LaNi2B2C (I4/mmm): calculated and measured properties

Debye temperature
- calculated, PET-OMAD-S (machine-learned potential): 405.2 K
- calculated, r2SCAN: 468 K
- calculated, PBEsol: 469.6 K
- lab: 495 K (calorimetric, specific heat)

Lattice constant a
- calculated, PBE: 3.789 Å
- calculated, PBEsol: 3.747 Å
- calculated, r2SCAN: 3.78 Å
- lab: 3.793 Å (298 K)
- lab: 3.801 Å (298 K)

Lattice constant c
- calculated, PBEsol: 9.724 Å
- calculated, PBE: 9.837 Å
- calculated, r2SCAN: 9.757 Å
- lab: 9.824 Å (298 K)
- lab: 9.822 Å (diffraction)